Computed values

Calculations on rhombohedral ZnGa<sub>2</sub>GeO<sub>6</sub> (R3) with DFT-r2SCAN yield a volume per atom of 10 Å3/atom.

With r²SCAN+rVV10, we obtain for orthorhombic Na<sub>2</sub>GeTe<sub>3</sub> (Cmc2<sub>1</sub>) a volume per atom of 36 Å3/atom.

With optB86b-vdW, we obtain for CrVO4-type indium phosphate a volume per atom of 12 Å3/atom. In the lab, it shows a volume of 11.75 Å³/atom (diffraction).

With vdW-DF3-opt2, we obtain for alpha-SnO (P4/nmm) a volume per atom of 18 Å3/atom. When it is measured, the volume is 17.48 Å³/atom (diffraction).

Calculations on tetragonal Na<sub>2</sub>Li<sub>2</sub>Au (P4/nmm) with DFT-r2SCAN yield a volume per atom of 25 Å3/atom.

With r²SCAN+rVV10, we obtain for monoclinic AgBi(IO<sub>3</sub>)<sub>4</sub> (Cc) a volume per atom of 15 Å3/atom.

Calculations on tetragonal RbKCdSiS<sub>4</sub> (I-4) with DFT-r2SCAN yield a volume per atom of 27 Å3/atom.

Calculations on orthorhombic mercuric bromide (Cmc2<sub>1</sub>) with optB86b-vdW yield a volume per atom of 32 Å3/atom. As measured, it has a volume of 32.73 Å³/atom (diffraction).

With DFT-r2SCAN, we obtain for Pd5SnSi (P4/mmm) a volume per atom of 16 Å3/atom.

With DFT-r2SCAN, we obtain for orthorhombic ReRuB<sub>2</sub> (Imm2) a volume per atom of 10 Å3/atom.

With DFT-r2SCAN, we obtain for KBO2 (Fd-3m) a volume per atom of 10 Å3/atom. In experiments on KBO2 (R-3c), the volume is 14.37 Å³/atom (diffraction).

Calculations on tetragonal In<sub>4</sub>Sn (I4/m) with DFT-PBEsol yield a volume per atom of 26 Å3/atom.

With r²SCAN+rVV10, we obtain for tetragonal KNa(BH<sub>4</sub>)<sub>2</sub> (P-4m2) a volume per atom of 12 Å3/atom.

With r²SCAN+rVV10, we obtain for orthorhombic NdGaSb<sub>2</sub> (C222<sub>1</sub>) a volume per atom of 27 Å3/atom.

With r²SCAN+rVV10, we obtain for orthorhombic AcAgSb<sub>2</sub> (Imm2) a volume per atom of 28 Å3/atom.

With DFT-r2SCAN, we obtain for monoclinic Li<sub>3</sub>MgNpO<sub>6</sub> (C2) a volume per atom of 10 Å3/atom.